Computed values

formula & space group & method & lowest optical-branch frequency at the BZ center (negative for an imaginary mode) [cm⁻¹] & average κ$_L$ at 300 K [W/(m K)] & phonon thermal conductivity κ$_{ph}$ in the plane normal to c at 300 K [W/(m K)] & κ$_l$,avg (300 K, no isotope scattering) [W/(m K)] & experimental value \\
\hline
beta-cristobalite-type GeO$_2$ & No. 122 & DFT-r2SCAN & 149.4 & 11.26 & 12.69 & 11.42 & GeO2 (P42/mnm): thermal conductivity 52.9 W/(m K) (film, 1100 nm, along c, 300 K, time-domain thermoreflectance) \\